Simulation summary

formula; symmetry; functional; remark; result; experiment
Sr2Pd2Au15; R-3m; phonons alone in r²SCAN, at 300 K; -; mean free path of electrons at 300 K in r2SCAN 12.2 nm; -
pyrochlore Y2V2O7; -; r²SCAN+U; -; net moment 0.18 μB/atom; -
Ba3SrO4; Pm-3m; r²SCANh; -; theoretical band gap 3.25 eV; -
Cd3Se2S; Cc; full matrix elements in PBEsol, on HSE06's bands; -; "electron mobility from full matrix elements 740 cm²/(V s); hole mobility from full matrix elements 50 cm²/(V s)"; -
full-Heusler Co2MnAl; -; r²SCAN; -; "mean ε2 of the transitions between bands from 800 to 2500 nm 26.9; mean absorption of a small sphere in water from 700 to 1350 nm 5.6 μm² per μm³; mean absorption of a small sphere in water from 400 to 700 nm 7.4 μm² per μm³"; -
Tl3NbSe4; I-43m; strained cells' levels (r²SCAN, without spin-orbit coupling); -; electrons' deformation potential 0.9 eV; -
(30-1)-oriented Cd2Si2As3P surface; C2; r²SCAN; -; surface energy 0.69 J/m2; -
Sc2N; R-3m; linear response in r²SCAN; -; electron-phonon coupling λ 0.38; -
Na7SbO6; R3; r²SCANh; -; volume 12.8 Å³/atom; -
Gd3CuO6; P-1; harmonic phonons (r²SCAN+U, with PBEsol's Born charges); -; "lowest phonon among the waves that double the cell (negative if imaginary) by r2SCAN+U -34 cm⁻¹; highest phonon at Γ without the LO shift by r2SCAN+U 629 cm⁻¹; most imaginary phonon (negative, or 0 if there is none) by r2SCAN+U -34 cm⁻¹; lowest optical phonon at Γ (negative if imaginary) by r2SCAN+U 73 cm⁻¹; top of the phonon spectrum by r2SCAN+U 648 cm⁻¹"; -
KTa3S6; P-62m; r²SCAN; -; "density 5.37 g/cm³; energy above competing phases -31 meV/atom; cohesive energy 5.59 eV/atom; states at Fermi level 0.43 per eV per atom"; -
ZrSeS; P21/m; HSE06; -; theoretical band gap 1.29 eV; ZrSeS (alloy, P-3m1): band gap = 1.32 eV (optical absorption)
Ti4CO; I4_1md; r²SCAN, for the best-conducting or the mean polarisation; above a zero of ε1 at 1.48 eV that is too damped to count; energy of the lowest plasmon for the best-conducting or the mean polarisation 15.71 eV; -
antiperovskite Nd3TlC; -; r²SCAN; -; "density 8.00 g/cm³; energy above competing phases -18 meV/atom; states at Fermi level 0.30 per eV per atom"; -
Mg8Au6Al; R-3; r²SCAN; -; volume 19.6 Å³/atom; -
Ba2TiO4; P2_1/c; r²SCAN; -; "shear modulus 32 GPa; Young's modulus 82 GPa"; -